Computed values

We ran PBEsol on Ni2PtCo3Mn2 (space group Pmm2) and found that its magnetization M is 0.87 μB/atom.
As measured, C7H12Cl6N6O6 (C2) has a volume of 12.30 Å³/atom (295 K, diffraction). When C7H12Cl6N6O6 (space group C2) is calculated with HSE06+D3(BJ), the volume is 12.0 Å³ per atom.
When C18H16S2 (space group P2_1/c) (at 1.5 GPa) is calculated with TASK (remark: doubtful), the harmonic mean of the directional hole effective masses is 3.106 m_0.
When SrO2 (space group Pnma) (+0.5% biaxial strain in the (010) plane) is calculated with HLE17, the harmonic mean of the directional hole effective masses is 1.977 m_0.